Q: What does MACE-MPA-0 (machine-learned potential) give for TiCo2Al5 in I4/mmm?
A: The atomic volume is 13.8 Å³ per atom.

Q: What does PBEsol give for Zn$_{4}$NiAgGa$_{2}$ intermetallic in P4/mmm, tetragonal?
A: The atomic volume is 14.6 Å³ per atom.

Q: What does HSE06 give for Ba$_{4}$Ir$_{4}$Ga$_{2}$SiGe in I4mm, tetragonal?
A: The atomic volume is 27.2 Å³ per atom.

Q: What does r2SCAN give for TaMo$_{7}$ intermetallic in P4/mmm, tetragonal?
A: The atomic volume is 16.0 Å³ per atom.

Task: estimate the SCAN result for WAlGe in I4mm.
Answer: atomic volume 14.8 Å³ per atom

Q: What does PBEsol give for Cd3Hg2Se5 in Imm2?
A: The atomic volume is 28.6 Å³ per atom.

Q: What does SevenNet-l3i5 (machine-learned potential) give for CsAgO2 in Cmcm?
A: The atomic volume is 25.1 Å³ per atom.

Task: estimate the r2SCAN result for barium platinum silicide (BaPt$_{3}$Si) in P4/nmm, tetragonal.
Answer: atomic volume 19.8 Å³ per atom

Task: estimate the PET-MAD-S 1.6 (machine-learned potential) result for VPd2 in Immm.
Answer: atomic volume 14.1 Å³ per atom
When VPd2 (Immm) is measured, the volume is 14.18 Å³/atom (diffraction).

Q: What does PBEsol give for Cr6RuPd in Pm-3?
A: The atomic volume is 12.1 Å³ per atom.

Q: What does r2SCAN+rVV10 give for BiAs$_{2}$InSe$_{2}$Te$_{4}$ in Pm, monoclinic ((001) in-plane biaxial strain of +1.5%)?
A: The atomic volume is 29.7 Å³ per atom.

Task: estimate the SevenNet-0 (machine-learned potential) result for calcium zirconium titanium oxide (Ca$_{2}$ZrTiO$_{6}$) in P4/mmm, tetragonal.
Answer: atomic volume 13.2 Å³ per atom

Task: estimate the PBEsol result for copper gallium aluminum sulfide (Cu$_{2}$GaAlS$_{4}$) in I-4, tetragonal.
Answer: atomic volume 18.2 Å³ per atom

Task: estimate the HSE06 result for La$_{2}$AgAs$_{2}$O in C2/m, monoclinic (uniaxially strained by -0.8% along [001]).
Answer: atomic volume 22.3 Å³ per atom

Task: estimate the r2SCAN result for AcLaTl$_{2}$Te$_{3}$Se in C2/m, monoclinic ((001) in-plane biaxial strain of -1%).
Answer: atomic volume 37.8 Å³ per atom

Q: What does PBEsol give for barium yttrium silver selenide (BaYAgSe$_{3}$) in Cmcm, orthorhombic ((001) in-plane biaxial strain of -2%)?
A: The atomic volume is 25.3 Å³ per atom.
Experiment gives unstrained BaYAgSe3 (Cmcm) a volume of 26.36 Å³/atom (diffraction).